First-principles data

formula & space group & system & method & remark & result & experiment \\
\hline
Pt$_{3}$Ni$_{3}$Zr$_{2}$Hf$_{4}$Ge$_{6}$ & Pmm2 & - & DFT-PBEsol & - & mean electron effective mass 0.60 m_e & - \\
In$_{2}$CO(11$\bar{2}$0) & P3m1 & 3.7 Å thick film & PW91 & doubtful: it includes the strain energy of another functional's geometry & surface energy 0.81 J/m2 & - \\
In$_{2}$GaScO$_{6}$ & R3 & - & MACE-MPA-0 (machine-learned potential) & - & formation energy -2.24 eV/atom & - \\
Sn$_{3}$PbO$_{4}$ & Pmm2 & free-standing 2D crystal, 2 monolayers & PBE+D3(BJ) & doubtful & ionization energy 4.93 eV & - \\
ZnHgSeSO$_{8}$ & Pm & substitutional N impurity at the O site ($\mathrm{N_{O}}$) (site 2 of 6), 1 in every 16 substituted & revPBE & - & net spin moment of the cell 1 μB; largest spin moment on one atom 0.311 μB & - \\
InAl3N4 & P3m1 & - & DFT-PBEsol & - & lattice constant a 3.211 Å; lattice constant c 10.47 Å & - \\
InScO$_{3}$(11$\bar{2}$0) & R3c & 5.4 Å thick film & DFT (LDA) & - & ionization energy 6.26 eV & - \\
GaSc$_{6}$Te$_{2}$ & P$\bar{6}$2m & neutral vacant Te site ($\mathrm{Va_{Te}}$), supercell size: 27 atoms & optB88-vdW & - & density of states within about 0.4 eV of the Fermi level 1.221 states/eV per atom & - \\
HgZnO2 & P3m1 & - & r²SCAN+D4 & - & volume 14.1 Å³/atom & - \\
half-Heusler BiNiMg(110) & - & 11.1 Å thick film & DFT-r2SCAN & doubtful: it includes the strain energy of another functional's geometry & surface energy 0.90 J/m2 & - \\
Co$_{2}$Si (dicobalt silicide) & Pnma & - & DFT-PBE & - & lattice constant a 4.882 Å; lattice constant b 3.712 Å; lattice constant c 7.041 Å; density 7.599 g/cm³; mean distance to the nearest neighbour 2.304 Å; shortest distance between two atoms 2.291 Å & a = 4.918, b = 3.738, c = 7.109 Å (diffraction, on the paper's own axes), density 7.28 g/cm³ (C37) \\
Sn$_{3}$SeTe$_{2}$ & P$\bar{3}$m1 & - & DFT-PBEsol & - & lattice constant a 4.364 Å; lattice constant c 10.63 Å; density 6.536 g/cm³; mean distance to the nearest neighbour 3.059 Å; shortest distance between two atoms 2.992 Å & - \\